Calculated properties

β-lutetium disilicate, (110) facet, 15.8 Å slab; HSE06@PBE; computed lowest direct bandgap: 5.952 eV [experimental value: bulk Lu2Si2O7 (C2/m): optical gap 7.15 eV (10 K, exciton peak in synchrotron VUV luminescence excitation)]